First-principles data

Formula  Space group  Case  Method  Remark  Result  measured
trigonal InGa3Al2P6  #156  -  SCAN  -  electron effective mass 0.40 electron masses  -
orthorhombic Ag2PdO2  #71  +0.75% [010]/[001] shear strain  AM05  -  energy relative to the unstrained cell -0.016 meV/atom; shear stress -0.022 GPa  -
tetragonal Cs2HgO2  #139  (001)-plane biaxial strain: +1%  DFT (PBEsol)  -  energy relative to the unstrained cell 0.597 meV/atom; mean in-plane stress, positive in tension 0.313 GPa  -
monoclinic CoPtPd2Si4  #6  -  DFT (PBE)  -  formation energy -0.6 eV per atom  -
trigonal In2GaP3  #156  -  DFT (PBEsol)  -  calculated band gap 0.5 eV  -
PbRu3O8  C2/m  -2% uniaxial strain along [001]  DFT (PBEsol)  -  volume 11 Å³ per atom  -
cubic InN  #216  -  rSCAN  doubtful: it includes the strain energy of another functional's geometry  energy relative to the wurtzite structure 12.82 meV/atom  -
rhombohedral KLuS2  #166  (10-10)-plane biaxial strain: -3%  r2SCAN meta-GGA  -  static dielectric constant 10  -
trigonal InAl2As3  #156  -  DFT (PBE)  -  calculated smallest direct gap 0.644 eV  -
trigonal Sn3SeTe2  #164  -  DFT (PBE)  -  volume 31 Å³ per atom  -
orthorhombic SnWO5  #31  -  r2SCAN meta-GGA  -  formation energy -2.0 eV per atom  -
cubic RbCdBr3  #221  -  PBE+D3(BJ)  -  shear modulus (Hill average) 12.33 GPa; Young's modulus (Hill average) 32.27 GPa; elastic constant C11 52.32 GPa; elastic constant C12 16.02 GPa; elastic constant C44 9.47 GPa  -
hexagonal FeB2  #191  -  DFT (PBE)  -  magnetic moment 0.2 μB per atom  -
trigonal LuYO3  #156  constrained to the LaYO3 lattice  DFT (PBE)  doubtful  mean distance to the nearest neighbour 2.322 Å  -
monoclinic SrMgTe4  #14  -  PBE0@PBE  -  calculated smallest direct gap 2.800 eV  -
tetragonal LiLaMo2O8  #82  -  DFT (PBE)  without LO-TO splitting  highest zone-center phonon 871 cm⁻¹  -
trigonal GeSiCSn  #156  (0001)-plane biaxial strain: +1.6%  DFT (PBE)  -  volume 20 Å³ per atom  -
cubic SiO2  #227  under biaxial strain of +1% in the (111) plane, other dimensions fixed  PBE+D3(BJ)  -  calculated band gap 6.2 eV  unstrained SiO2 (amorphous, fused silica): band gap = 9.0 eV (298 K)
rhombohedral KYF4  #166  -  SevenNet-0 (machine-learned potential)  -  volume 16 Å³ per atom  KYF4 (P32): volume = 15.83 Å³/atom (293 K, diffraction)
trigonal Ga2AlN3  #156  -  r2SCAN+D4  -  volume 11 Å³ per atom  -
monoclinic PtNi3GeSi3  #6  -  DFT (PBEsol)  -  volume 13 Å³ per atom  -
TaNbP2  P-6m2  -  optB88-vdW  -  lowest optical phonon at the zone centre (negative if imaginary) 178.7 cm⁻¹  -
NaLiSe2  P-3m1  -  r2SCAN meta-GGA  -  electron effective mass 0.31 electron masses  -
rhombohedral GeSc2Te4  #166  -  DFT-LDA  -  bulk modulus 38 GPa  -
PbZn4Se5  I4/mmm  at 2 GPa  DFT (PBEsol)  -  lattice constant a 3.876 Å; lattice constant c 26.69 Å; density 7.150 g/cm³; mean distance to the nearest neighbour 2.576 Å; shortest distance from Se to its first shell of neighbours 2.527 Å; longest distance from Se to its first shell of neighbours 2.881 Å  -
monoclinic Bi2Sb2P3Cl3  #8  -  DFT (PBEsol)  -  formation energy -0.1 eV per atom  -
ScInN2  R-3m  -  DFT (PBE)  -  hole mass (harmonic mean over directions) 0.411 m_e  -
wurtzite CdTe  P63mc  -  DFT (PBE)  -  shear modulus (Hill average) 12.92 GPa; Young's modulus (Hill average) 34.50 GPa; elastic constant C11 53.12 GPa; elastic constant C12 28.26 GPa; elastic constant C13 22.42 GPa  CdTe (F-43m): shear modulus = 13.9 GPa (polycrystal), Young's modulus = 38 GPa (polycrystal, 298 K)
orthorhombic BaCaNI  #25  -  PBEsol+D3(BJ)  -  volume 31 Å³ per atom  -
monoclinic NiFe  #12  -  LAK  -  calculated band gap 0.0 eV  -
monoclinic SnGe2Si3N8  #12  under uniaxial strain of +2.4% in the [100] direction  DFT-LDA  -  energy relative to the unstrained cell 7.621 meV/atom; uniaxial stress, positive in tension 10.42 GPa  -
ScGaGeSiO7  P1  -  DFT (PBEsol)  -  electron effective mass 0.44 electron masses  -